{"compound": "auricupride (AuCu₃)", "system": "under 4 GPa", "method": "DFT (r2SCAN)", "mean atomic volume [A^3/atom]": 12.8, "measured": "AuCu3 (Pm-3m) at ambient pressure: volume = 13.08 Å³/atom (diffraction)"}
{"compound": "hexagonal ordered W₀.₅Mo₀.₅Se₂", "space_group": "P6̄m2", "system": "(0001) plane strained biaxially by -1%", "method": "PBE+D3(BJ)", "mean atomic volume [A^3/atom]": 19.5}
{"compound": "AgWO3", "space_group": "Pm-3m", "method": "DFT (PBEsol)", "mean atomic volume [A^3/atom]": 11.8}
{"compound": "trigonal ordered WZrS₁.₅Se₂.₅", "space_group": "P3m1", "method": "GFN1-xTB (tight binding)", "remark": "doubtful: it relaxed to a cell whose proportions differ from the given one's by over 8%", "mean atomic volume [A^3/atom]": 20.3}
{"compound": "tetragonal HfSi₄C₅", "space_group": "I4̄", "method": "DFT (r2SCAN)", "mean atomic volume [A^3/atom]": 11.3}
{"compound": "tetragonal Ca₂SnPBr₃", "space_group": "P4/mmm", "method": "DFT (r2SCAN)", "mean atomic volume [A^3/atom]": 29.6}
{"compound": "cubic Al₄N₃P", "space_group": "P4̄3m", "method": "optB88-vdW", "mean atomic volume [A^3/atom]": 12.8}
{"compound": "nitratine (NaNO₃)", "space_group": "R3̄c", "method": "DFT (PBE)", "mean atomic volume [A^3/atom]": 13.1, "measured": "volume = 12.28 Å³/atom (diffraction)"}
{"compound": "Ga4AlP3As2", "space_group": "Cm", "method": "DFT (PBEsol)", "mean atomic volume [A^3/atom]": 21.1}
{"compound": "monoclinic Ag", "space_group": "C2/m", "system": "(001) plane strained biaxially by -2.4%", "method": "SCC-DFTB (tight binding)", "mean atomic volume [A^3/atom]": 19.1, "measured": "unstrained Ag (Fm-3m): volume = 17.06 Å³/atom (diffraction)"}
{"compound": "wurtzite AlAs", "space_group": "P63mc", "method": "GFN1-xTB (tight binding)", "mean atomic volume [A^3/atom]": 21.7, "measured": "AlAs (F-43m): volume = 22.67 Å³/atom (diffraction)"}
{"compound": "orthorhombic GaLuO₃ (gallium lutetium oxide)", "space_group": "Imm2", "method": "DFT (PBE)", "mean atomic volume [A^3/atom]": 11.6}
{"compound": "Ga3AsP2O12", "space_group": "C2", "system": "-0.8% biaxial strain in the (001) plane", "method": "CHGNet 0.3.0 (machine-learned potential)", "mean atomic volume [A^3/atom]": 13.9}
{"compound": "tetragonal V₂Se₈I", "space_group": "I422", "system": "under uniaxial strain of -1.5% in the [110] direction", "method": "DFT (PBE)", "mean atomic volume [A^3/atom]": 27.0}
{"compound": "cubic CsRbSnI₆ (cesium rubidium tin iodide)", "space_group": "F4̄3m", "system": "(111) plane strained biaxially by -0.75%", "method": "PET-OMat-S (machine-learned potential)", "mean atomic volume [A^3/atom]": 47.3}
{"compound": "PtNi5Si3", "space_group": "Amm2", "system": "-2.4% biaxial strain in the (001) plane", "method": "PET-OMat-S (machine-learned potential)", "remark": "doubtful: it relaxed to a cell whose proportions differ from the given one's by over 8%", "mean atomic volume [A^3/atom]": 11.8}
{"compound": "AuMn", "space_group": "Pm-3m", "method": "DFT (r2SCAN)", "mean atomic volume [A^3/atom]": 16.5}
{"compound": "orthorhombic Ca₃ZnF₈ (calcium zinc fluoride)", "space_group": "Cmmm", "system": "(100) plane strained biaxially by -2.4%", "method": "DFT (PBE)", "mean atomic volume [A^3/atom]": 14.9}
{"compound": "orthorhombic ordered Zr₀.₅Ti₀.₅O₂", "space_group": "Pmmm", "system": "under uniaxial strain of +1% in the [001] direction", "method": "PET-MAD-S 1.6 (machine-learned potential)", "mean atomic volume [A^3/atom]": 11.8}
{"compound": "monoclinic ordered GaTe₀.₂₅Se₀.₅S₀.₂₅", "space_group": "Cm", "method": "DFT (LDA)", "mean atomic volume [A^3/atom]": 22.0}
{"compound": "rhombohedral NbBGe₂", "space_group": "R3m", "method": "DFT (PBEsol)", "mean atomic volume [A^3/atom]": 15.0}
{"compound": "C40 VSi₂", "method": "DFT (PBE)", "mean atomic volume [A^3/atom]": 12.9, "measured": "volume = 12.82 Å³/atom (diffraction)"}
{"compound": "hexagonal Hf₉Nb intermetallic", "space_group": "P6̄m2", "system": "under 10 GPa", "method": "PET-OMat-S (machine-learned potential)", "mean atomic volume [A^3/atom]": 20.3}
{"compound": "rhombohedral CoIr intermetallic", "space_group": "R3̄m", "method": "SevenNet-0 (machine-learned potential)", "remark": "not the ground state", "mean atomic volume [A^3/atom]": 12.7}
{"compound": "monoclinic TaNb₂W₃C₅ (tantalum niobium tungsten carbide)", "space_group": "Cm", "system": "(010) plane strained biaxially by +1%", "method": "DFT (r2SCAN)", "mean atomic volume [A^3/atom]": 11.8}
{"compound": "trigonal Ge₂Sb₂Se₅", "space_group": "P3̄m1", "method": "rev-vdW-DF2", "mean atomic volume [A^3/atom]": 25.1}
{"compound": "rock-salt ScBi", "space_group": "Fm-3m", "method": "PET-OMat-S (machine-learned potential)", "mean atomic volume [A^3/atom]": 27.5}
{"compound": "tetragonal Fe₆PtNi intermetallic", "space_group": "P4/mmm", "system": "(001) plane strained biaxially by -2%", "method": "EAM (force field)", "remark": "doubtful: it relaxed to a cell whose proportions differ from the given one's by over 8%", "mean atomic volume [A^3/atom]": 11.4}
{"compound": "β-Sn₃N₄", "method": "DFT (PBEsol)", "mean atomic volume [A^3/atom]": 16.5}
{"compound": "hexagonal W₂MoReS₈ (tungsten molybdenum rhenium sulfide)", "space_group": "P6̄m2", "method": "PBE+D3(BJ)", "mean atomic volume [A^3/atom]": 17.3}
{"compound": "monoclinic NbS₂Cl₂", "space_group": "C2/m", "system": "under uniaxial strain of -0.8% in the [100] direction", "method": "r2SCAN+D3(BJ)", "mean atomic volume [A^3/atom]": 21.4, "measured": "unstrained NbS2Cl2 (C2/m): volume = 21.75 Å³/atom (diffraction)"}
{"compound": "hexagonal Ni₆GaSn intermetallic", "space_group": "P6̄m2", "system": "(0001) plane strained biaxially by +3.6%", "method": "DFT (LDA)", "mean atomic volume [A^3/atom]": 11.9}